According to PBEsol+D3, orthorhombic SiSe2 (Ibam) (-0.75% biaxial strain in the (001) plane) (remark: doubtful: it relaxed to a cell whose proportions differ from the given one's by over 8%) has a calculated bandgap energy of 1.32 eV. Experiment gives unstrained SiSe2 (phase not stated) a band gap of 2.4 eV.
At the PBE+D3(BJ) level, W2S3Te (P3m1) (-1.2% uniaxial strain along [1-100]) (remark: doubtful) shows an effective mass of electrons of 0.51 m_0.
According to SevenNet-0 (machine-learned potential), ordered Mg0.25Cd0.75O (P3m1) has a cell volume per atom of 15.8 Å³/atom.
At the DFT-r2SCAN level, zinc monoantimonide (ZnSb) (P6/mmm) shows a cell volume per atom of 23.5 Å³/atom. When ZnSb (Pbca) is measured, the volume is 24.41 Å³/atom (diffraction).
According to DFT-r2SCAN, tungsten trioxide (WO3) (Pm-3m) (+0.5% isotropic strain within the (001) plane) has a lowest zone-center optical phonon frequency (negative if imaginary) of -299.4 cm^-1.
According to PBEsol+D3, GeMgO4Zn (I2_12_12_1) (uniaxial strain ε = -1.2% along [010]) has a calculated smallest valence-to-conduction band gap at the same k-point of 2.396 eV.
According to HSE06@PBE, CsNaO4Se (P-3m1) has a calculated smallest valence-to-conduction band gap at the same k-point of 5.423 eV.
At the DFT-PBEsol level, Ga2AlN3 (Cm) (+1.5% biaxial strain in the (001) plane) shows an effective mass of electrons of 0.21 m_0.
According to DFT-PBE, CsCl-type LiPd has a density of states within about 0.2 eV of the Fermi energy of 0.334 states/eV per atom, an average v_F of 7.505 10⁵ m/s, an arithmetic mean of the Voigt and Reuss shear moduli of 30.01 GPa, a VRH Young's modulus of 79.39 GPa, a single-crystal elastic constant C11 of 98.73 GPa and a single-crystal elastic constant C12 of 62.49 GPa.
At the LAK level, ordered Sn0.25Ge0.75Se (Pm) (shear strain of +3.38% between the [010] and [001] directions) shows an effective mass of electrons of 0.24 m_0.
According to CHGNet 0.3.0 (machine-learned potential), titanium (Ti) (Fm-3m) has a relative energy vs. the P6/mmm polymorph of -32.59 meV atom⁻¹.
At the LDA+U level, O6SbSn2V (Amm2) (fixed Sn2SbNbO6 cell) (remark: doubtful) shows a harmonic mean of the directional hole effective masses of 1.578 m_0.